## Ta2W2SSe7 (space group P3m1), neutral vacancy on the Ta sublattice (V_{Ta}) (site 1 of 2), 48-site supercell, all Δμ = 0 relative to the elemental phases
DFT-LDA results
remark: doubtful: it includes the strain energy of another functional's geometry
formation energy: 3.90 eV

## Mg3Pd2In (space group P4/mmm)
MACE-MPA-0 (machine-learned potential) results
volume: 18.4 Å³ per atom

## YScGa (space group P4/nmm), (100) facet, 8.5 Å thick film
HSE results
remark: doubtful: it includes the strain energy of another functional's geometry
surface energy: 1.24 J/m²

## Cu2Ni3Sn2 (space group Cm), (010) facet, 5.8 Å thick film
HISS results
work function: 4.30 eV

## CdZn5O6 (space group Cm), neutral vacancy on the O sublattice (V_{O}) (site 6 of 6), 24-site supercell, all Δμ = 0 relative to the elemental phases
MACE-MPA-0 (machine-learned potential) results
formation energy: 4.43 eV

## Ca3MgAg2 (space group P4/mmm), (101) facet, 10.4 Å thick film
HSE results
remark: doubtful: it includes the strain energy of another functional's geometry
surface energy: 0.69 J/m²

## In3AlSb4 (space group P3m1)
rVV10 results
calculated band gap: 0.00 eV

## Pt4NiPd3Au4Ga4 (space group I4mm)
r2SCAN+rVV10 results
density of states within about 0.4 eV of the Fermi level: 0.285 states/eV per atom

## Zr2Cu2P3 (space group P-1), Sb on the P site (Sb_{P}) (next to 4 Cu and 3 Zr), 1/12 substitution
HSE results
density of states within about 0.4 eV of the Fermi level: 0.286 states/eV per atom

## Hf2Pt2S3Se5, neutral vacancy on the Se sublattice (V_{Se}) (site 2 of 3) in a sheet, cell size N_atoms = 36
HSE results
calculated widest gap near the Fermi level: 1.305 eV
calculated gap between filled and empty levels: 1.305 eV

## VCr2Mn3 (space group P4/mmm)
PET-OMat-S (machine-learned potential) results
volume: 11.4 Å³ per atom

## Ca2MnPt4Ga3 (space group P-4m2), neutral Ga-on-Pt antisite (site 1 of 3), 30-atom cell
r²SCAN results
density of states within about 0.4 eV of the Fermi level: 0.422 states/eV per atom
spin polarisation near the Fermi level: -7.10 %
net spin moment of the cell: 13.22 μB
largest spin moment on one atom: 4.125 μB

## orthorhombic magnesium germanium nitride (space group Pna2_1), Sn on the Ge site (Sn_{Ge}), 1/8 substitution
DD-PBE0 results
calculated widest gap near the Fermi level: 4.281 eV
calculated gap between filled and empty levels: 4.281 eV
expt.: MgGeN2 (Pna21): band gap = 4.28 eV (film, optical transmittance)

## FePd4Co2Pt2 (space group C2/m)
optB86b-vdW results
calculated band gap: 0.00 eV

## FeCo3 (space group R-3m), (11-20) facet, 7.4 Å thick film
HISS results
magnetic moment: 2.22 μB per atom

## NbRu3 (space group I4/mmm), (100) facet, 5.8 Å thick film
SOGGA results
remark: doubtful: it includes the strain energy of another functional's geometry
surface energy: 3.32 J/m²